DFT results

At the MACE-MPA-0 (machine-learned potential) level, Mg2H2GeO5 (space group Imm2) (+3% shear strain between [010] and [001]) shows an E(ε) − E(0) of 0.443 meV atom⁻¹ and a τ of 0.372 GPa.

At the DFT (LDA) level, PbLa3 (space group Pm-3m) shows a heat of formation of -0.46 eV per atom.

At the PET-OMat-S (machine-learned potential) level, NaTiNI (space group R3m) shows a volume of 18.7 Å^3/atom.

At the hybrid DFT (HSE06) level, a sheet of ordered GaTe0.5Se0.5 (-0.5% biaxial strain in its plane) shows a calculated band gap of 1.99 eV.

At the hybrid DFT (HSE06) level, ordered Sc0.6In0.4N (space group R-3m) (+1.5% biaxial strain in the (0001) plane, other dimensions held) shows a calculated lowest direct band-gap energy E_dir of 3.159 eV.

According to DFT (r2SCAN), CaGeSn2O6 (space group P4/mmm) has a heat of formation of -1.73 eV per atom.

At the PBE0 level, NdOBr (space group Cmme) (+1.5% uniaxial strain along [100]) shows a net spin moment of 0.00 μB per atom.

At the DFT-PBEsol level, a sheet of InS (+3.2% uniaxial strain in its plane, at right angles to a shortest lattice vector) (remark: doubtful) shows a directional harmonic mean hole mass ⟨1/mh*⟩⁻¹ of 3.410 m_0.

At the MACE-MPA-0 (machine-learned potential) level, PbSc2CuO6 (space group P-6m2) shows a volume of 12.8 Å^3/atom.

At the PET-OMat-S (machine-learned potential) level, NiFe2Co (space group Cmmm) (remark: without LO-TO splitting) shows a highest-frequency Γ mode without LO–TO splitting of 298 cm⁻¹.

At the DFT-PBEsol level, Mg6Zn2Te7Se (space group Imm2) (-2.25% biaxial strain in the (001) plane) shows a largest Mg–ligand distance in the first coordination shell of 3.070 angstrom and a strain component in the direction normal to (001) of 3.080 %.

At the DFT-PBE level, WSnO5 (space group Pmm2) (remark: doubtful: it includes the strain energy of another functional's geometry) shows a heat of formation of -1.77 eV per atom.

According to DFT-PBEsol, a sheet of WNCl has a DOS within ~0.2 eV of EF of 0.455 states/eV per atom.

According to DFT (r2SCAN), In5BN6 (space group P3m1) has a ρ_calc of 6.533 g cm⁻³, a ⟨dNN⟩ of 2.012 angstrom, an a-axis lattice constant of 3.436 angstrom, a unit-cell parameter c of 16.63 angstrom and an average distance from the In site to its 4 nearest neighbors of 2.137 angstrom.

At the DFT-PBE level, a sheet of GaAsP2 (+1.5% uniaxial strain along a shortest lattice vector) shows an in-plane strain perpendicular to the loading direction of -0.337 %.

According to SevenNet-l3i5 (machine-learned potential), RbLaSn2S6 (space group P4/mmm) (remark: without LO-TO splitting) has a highest-frequency Γ mode without LO–TO splitting of 286 cm⁻¹.

According to LDA+U, SnMgO2 (space group P4mm) has a directional harmonic mean hole mass ⟨1/mh*⟩⁻¹ of 1.693 m_0.

At the GLLB-SC level, ZnS (space group P63mc) shows a conduction-band effective mass of 0.21 m_0. In experiments on ZnS (hexagonal (C6v)), the electron mass is 0.28 m_e (single crystal).

At the DFT-PBEsol level, Nb (space group Fm-3m) shows a DOS within ~0.2 eV of EF of 1.472 states/eV per atom and a mean Fermi speed of 5.232 10⁵ m/s.

According to DFT-PBEsol, Zn3MgHg2Se6 (space group Cm) has a conduction-band effective mass of 0.06 m_0.

According to GFN1-xTB (tight binding), ordered W0.5Mo0.5S2 (space group Pm) (+2.25% biaxial strain in the (001) plane, other dimensions held) has a directional harmonic mean hole mass ⟨1/mh*⟩⁻¹ of 0.749 m_0, an E(ε) − E(0) of 11.40 meV atom⁻¹ and a mean in-plane stress σ∥ (positive = tensile) of 4.531 GPa.

According to DFT-PBEsol, rocksalt ScN has a volume of 11.1 Å^3/atom. In experiments on it, the volume is 11.46 Å³/atom (diffraction).

At the PBE+D3(BJ) level, In8Se5S3 (space group P3m1) (remark: doubtful) shows a ρ_calc of 5.201 g cm⁻³.

At the DFT-PBEsol level, CrW3C2N2 (space group Fmm2) (+1.2% biaxial strain in the (001) plane) shows a DOS within ~0.2 eV of EF of 0.391 states/eV per atom, an E(ε) − E(0) of 7.814 meV atom⁻¹ and a mean in-plane stress σ∥ (positive = tensile) of 10.59 GPa.